When the (001) surface of NaLuO2 (space group I41/amd) (5.0 Å film) is calculated with vdW-DF-C09, the ionisation energy is 4.45 eV.
When a (11-20)-oriented surface of trigonal Ga<sub>2</sub>AlP<sub>3</sub> (space group #156) (3.8 Å film) is calculated with PBE, the ionisation energy is 5.75 eV.
We ran HSEsol on a (110)-oriented surface of chalcopyrite zinc tin antimonide (6.7 Å film) and found that its ionisation energy is 4.92 eV.
We ran PBEsol on the (11-20) surface of GaAlN2 (space group P3m1) (7.9 Å film) and found that its ionisation energy is 5.76 eV.
When a (110)-oriented surface of tetragonal Ba<sub>2</sub>S<sub>3</sub> (space group #109) (6.2 Å film) is calculated with PBEsol, the ionisation energy is 4.03 eV.
When a freestanding sheet of rhombohedral MoPBr (space group #160) (1 layer) is calculated with LDA (remark: doubtful), the ionisation energy is 3.74 eV.
We ran PBE on a (11-20) film of InGaNAs (about 8 Å thick (on the ordered crystal's own axes), with Sb for the outermost As) and found that its ionisation energy is 4.84 eV.
When a thin (11-20)-oriented layer of ordered GaP<sub>0.5</sub>Sb<sub>0.5</sub> (about 8 Å thick, with As for the outermost Sb) is calculated with LDA, the ionisation energy is 5.39 eV.
We ran PW91 on a (001)-oriented surface of rock-salt yttrium(III) nitride (space group #225) (22.1 Å film) and found that its ionisation energy is 3.25 eV.
When a (11-20)-oriented surface of rhombohedral ordered CdSe<sub>0.2</sub>Te<sub>0.8</sub> (space group #160) (6.9 Å film) is calculated with PBE, the ionisation energy is 5.36 eV.
When a (110)-oriented surface of rock-salt strontium monosulfide (space group #225) (12.9 Å film) is calculated with PBE0@PBE, the ionisation energy is 5.24 eV.
We ran LDA on a sheet of Al2Ga2Te2SeS (remark: doubtful) and found that its ionisation energy is 5.18 eV.
When neutral S<sub>Te</sub> in a sheet of WSTe (36-atom cell) is calculated with vdW-DF-cx (remark: doubtful), the ionisation energy is 4.37 eV.
When a freestanding sheet of germanium(II) selenide (GeSe) is calculated with PBE, the ionisation energy is 4.53 eV.
We ran HSE06@PBE on a (11-20)-oriented surface of trigonal AlBN<sub>2</sub> (space group #156) (4.3 Å film) and found that its ionisation energy is 5.83 eV.
We ran PBEsol+D3(BJ) on a freestanding sheet of hexagonal gallium monoselenide (GaSe) (space group #187) (2 layers) and found that its ionisation energy is 5.49 eV. In the lab, GaSe (P-6m2) shows an ionisation energy of 5.4 eV (ultraviolet photoemission in ultrahigh vacuum).
We ran PBEsol on the (100) surface of TiCrO4 (space group Pmn21) (5.8 Å film) and found that its ionisation energy is 5.48 eV.
When a (100)-oriented surface of rutile (titanium(IV) oxide) (6.9 Å film) is calculated with PBEsol, the ionisation energy is 7.82 eV. In experiments on TiO2 (P42/mnm), the ionisation energy is 8.2 eV ((110) face).
When a (10-10) film of ZnSe (about 10 Å thick, with O for the outermost Se) is calculated with PBEsol, the ionisation energy is 5.45 eV.
We ran PBEsol on a (010)-oriented surface of monoclinic MgSnO<sub>2</sub> (space group #11) (5.3 Å film) and found that its ionisation energy is 4.51 eV.
We ran PBEsol on a (11-20)-oriented surface of wurtzite magnesium telluride (16.0 Å film) and found that its ionisation energy is 5.89 eV.
We ran revPBE+D3(BJ) on a freestanding sheet of Ge<sub>4</sub>H and found that its ionisation energy is 4.36 eV.
We ran r2SCAN on a freestanding sheet of GeCrTe<sub>3</sub> and found that its ionisation energy is 5.22 eV.
We ran PBEsol on a freestanding sheet of α-tin(II) oxide (3 layers) and found that its ionisation energy is 4.36 eV. In the lab, SnO (P4/nmm) shows an ionisation energy of 4.65 eV (film, p-type, measured in air, photoelectron spectroscopy in air).
When a sheet of ZrSnS2Se2 (space group P2/m) (2 layers) is calculated with r2SCAN+rVV10, the ionisation energy is 6.41 eV.
When a (010)-oriented surface of monoclinic YScN<sub>2</sub> (space group #12) (6.6 Å film) is calculated with PBEsol, the ionisation energy is 3.06 eV.
When a (001)-oriented surface of B1 lithium fluoride (10.0 Å film) is calculated with PBE, the ionisation energy is 7.47 eV. Measurements on LiF (Fm-3m) find an ionisation energy of 12 eV (photoemission threshold, Eg + Ea).
When a (110)-oriented surface of tetragonal ordered Mg<sub>0.5</sub>Zn<sub>0.5</sub>O (space group #123) (6.4 Å film) is calculated with PBE, the ionisation energy is 4.57 eV.
When a (11-20)-oriented surface of hexagonal trilithium arsenide (Li<sub>3</sub>As) (space group #191) (11.3 Å film) is calculated with r2SCAN+D3(BJ), the ionisation energy is 4.10 eV.
We ran HSE06 on neutral V<sub>Mo</sub> in a sheet of MoSTe (under +1% of biaxial strain in its plane, 36-atom cell) (remark: doubtful) and found that its ionisation energy is 4.78 eV.
When a (0001)-oriented surface of alpha-gallium sesquioxide (4.5 Å film) is calculated with r2SCAN, the ionisation energy is 6.31 eV.
We ran PBE+D3(BJ) on a sheet of WMoS2Se2 (space group Cm) (2 layers) (remark: doubtful) and found that its ionisation energy is 5.16 eV.